r2SCAN+U predicts that NiSiTeO6 [P312] has a bulk modulus K of 171 GPa.
r2SCAN+U predicts that BiAlMoO₆ [Pna2₁] has a bulk modulus K of 131 GPa.
Experiment gives ZrCo (Pm-3m) a bulk modulus of 140 GPa (polycrystal, 296 K, ultrasonic). DFT (r2SCAN) predicts that B2 ZrCo [Pm-3m] has a bulk modulus K of 133 GPa.
r2SCAN+rVV10 predicts that Cd₂ZnAs₆ [F222] has a bulk modulus K of 51 GPa.
DFT (r2SCAN) predicts that CdIn₂SiN₄ [Pmn2₁] has a bulk modulus K of 161 GPa.
r2SCAN+rVV10 predicts that LaCuSbO [P4/nmm] has a bulk modulus K of 73 GPa.
DFT (r2SCAN) predicts that Zr3C2N [P-3m1] has a bulk modulus K of 240 GPa.
r2SCAN+U gives La₂Cu₂O₅ [Pnma] a bulk modulus K of 141 GPa.